| compound | space group | case | measured | functional | remark | result |
|---|---|---|---|---|---|---|
| NaSr2(SO4)2(OH) | P3_1 | - | - | PBEsol, with faces that a learned potential relaxed and DFT didn't | - | 5 nm particle formation energy from slabs optimized with a machine learning potential rather than DFT -2.056 eV per atom |
| ZnW2O6 | Pmn21 | (210) surface | - | r²SCAN+U | - | NH3 adsorption energy at a metal or metalloid cation site -1.72 eV |
| PtRuP8F24 | P-42m | - | - | HSE06+D3 | - | atomic volume 17 Å^3/atom |
| Sc2Zr6C7 | Fm-3m | interstitial H | - | r2SCAN | - | binding energy of a single interstitial H atom 1.17 eV; ΔV_rel(H_i) -0.5 Å3; ΔM_tot of the cell on adding one H atom 0.00 Bohr magnetons |
| CaYAlO4 | Pnma | site: Ca | - | an estimate of Ce³⁺'s light (PBEsol ΔSCF and a learned potential's force constants, scaled to measurement) | - | estimated E_em (Ce³⁺, 5d→4f) 2.27 eV |
| HfZr3Sn4O12 | P1 | - | - | HSEsol | - | calculated lowest direct bandgap 2.61 eV; theoretical density 6.97 g/cm3; energy relative to the most stable decomposition products 55 meV per atom |
| Zn2Ge2As3P | C2 | - | - | r2SCAN | - | atomic volume 22 Å^3/atom |
| ScRe3N6 | P6_322 | - | - | r2SCAN | - | net magnetization 0.0 μB/atom |
| Cu2Ga2SF6 | Fd-3m | - | - | r2SCAN | - | atomic volume 12 Å^3/atom |
| TbNiGe | I41md | - | - | r2SCAN | - | atomic volume 19 Å^3/atom |
| SrLa15Ni8O24F16 | P1 | - | - | r²SCAN+U | the magnetic order is undecided | net magnetization 0.1 μB/atom |
| PbO2 | P2/m | - | PbO2 (P42/mnm): volume 13.88 Å³/atom (diffraction) | r2SCAN | - | atomic volume 15 Å^3/atom |
| CsSc5Hf2Te12 | P-3 | - | - | r²SCAN+rVV10 | - | weighted surface energy of the Wulff shape 0.35 J/m^2; percentage of total facet area from the dominant form in the equilibrium morphology 54 %; degree of flatness of the equilibrium particle shape 2.58; elongation ratio of the Wulff shape 1; sphericity of the Wulff shape 0.79; energy of formation for a particle 5 nanometres in size -1.189 eV per atom |
| La3SmInSbAs3 | P4/nmm | - | - | r2SCAN | 4f moments left out | net magnetization 0.0 μB/atom |
| InGeAsS | P63mc | - | - | the study of doping limits (r²SCAN+rVV10, against HSE06's band edges) | - | p-type doping limit relative to the valence band maximum -0.36 eV; E_CBM − E_pin for n-type doping 0.40 eV |
| BeNi7Se15S | Cm | - | - | r2SCAN | - | shear modulus μ 48 GPa; Young's modulus 120 GPa |
| RhTaVO6 | P42nm | - | - | r²SCAN+U | - | K_0 255 GPa |
| Li13InNb14O28 | P-3 | (10-10) surface | - | r2SCAN | may be polar | surface formation energy 1.8 J/m^2 |
| RbBa4O4 | I4/m | - | - | r2SCAN | - | theoretical density 5.15 g/cm3; energy relative to the most stable decomposition products 110 meV per atom; cohesive energy 4.59 eV per atom; D(E_F) 0.07 per eV per atom |
| Ca5Si4B30 | Pmma | - | - | r2SCAN | - | E_form -0.4 eV per atom |
| Y3O4 | P-3m1 | - | - | r²SCAN+rVV10 | the magnetic order is undecided | net magnetization 0.1 μB/atom |
| Zn4PS2I | I-4 | - | - | HSE06 | - | atomic volume 23 Å^3/atom |
| Pd3Pt3BeSb2 | P-62m | - | - | LDA | - | atomic volume 15 Å^3/atom |
| Tl2TiO5 | Pbam | - | - | HSE06 | - | atomic volume 13 Å^3/atom |
| Mg2Ni2Ta2O9 | Pbcn | - | - | r²SCAN+U | - | atomic volume 11 Å^3/atom |
| Sm6ReO12 | R-3 | - | - | r2SCAN | 4f moments left out; the magnetic order is undecided | net magnetization 0.1 μB/atom |
| BaCaYRu4Si4 | Cmmm | (100)-oriented surface | - | r2SCAN | - | work function φ 2.4 eV |
| Zn2In2N3 | P-3m1 | - | - | r2SCAN | - | theoretical density 6.21 g/cm3; energy relative to the most stable decomposition products 55 meV per atom; cohesive energy 3.17 eV per atom; D(E_F) 0.05 per eV per atom |
| Ca6La6AuGa17O6S36 | P1 | - | - | HSE06 | - | net magnetization 0.0 μB/atom |
| antifluorite K2O | - | - | volume 22.22 Å³/atom (diffraction) | r²SCAN+rVV10 | - | atomic volume 21 Å^3/atom |
| V3Ni | Pm-3n | (100)-oriented surface | - | r2SCAN | - | surface formation energy 2.9 J/m^2 |
| TiTa2 | P4_2/mnm | dilute Cu impurity | - | r2SCAN | - | dissolution energy of copper -0.23 eV; heat of solution of copper at its solubility limit 0.12 eV; change in crystal volume on incorporating a single copper impurity -3.6 Å3; enthalpy of solution at saturation relative to that from the pure element 0.35 eV |